Simulation summary

Formula; Space group; Case; Method; Result; observed
Y₅Pd₄; C2/c; -; r²SCAN; volume 24.4 Å³/atom; -
RbLiP2O6; C2; -; HSE06; theoretical band gap 7.32 eV; -
YReB₄; Pbam; -; r²SCAN; "density 8.51 g/cm³; energy above competing phases -17 meV/atom; cohesive energy 6.71 eV/atom; states at Fermi level 0.26 per eV per atom"; -
rubidium tin iodide (RbSnI₃); Pnma; -; r²SCAN; bulk modulus 15 GPa; -
antimony trioxide (Sb₂O₃); F-43m; -; PBE; "density 6.27 g/cm³; energy above competing phases 365 meV/atom; cohesive energy 3.87 eV/atom; states at Fermi level 0.41 per eV per atom"; "Sb2O3 (phase not stated): cohesive energy = 4.14 eV per atom (heats of formation); Sb2O3 (valentinite, Pccn): density = 5.67 g/cm³"
Mg2P2Se6; R-3; -; HSE06+D3; volume 22.4 Å³/atom; volume = 23.91 Å³/atom (diffraction)
BaMo₃S₃; P6₃/m; -; r²SCAN; volume 20.7 Å³/atom; -
KNi₄Se₄; Cmmm; u: 9.5, j: 1.08, double counting: fixed, kelvin: 600; PBEsol+DMFT at 600 K with U = 9.5 eV, J = 1.08 eV and a fixed double counting; magnetic ions' share of the states at the poorer edge of the gap by DMFT, taken as 0 if there is no gap or a wide band sets it 0.0 %; -
FeRhO₃; R3c; -; r²SCAN; theoretical least direct gap 1.10 eV; -
Mg₄SnP₄; P-43m; -; HSE06; theoretical band gap 0.00 eV; -
ReOs3B; P63mc; -; r²SCAN; formation energy -0.10 eV/atom; -
NaHf₄S₈; F-43m; -; PBE; net magnetic moment 0.00 μB/atom; -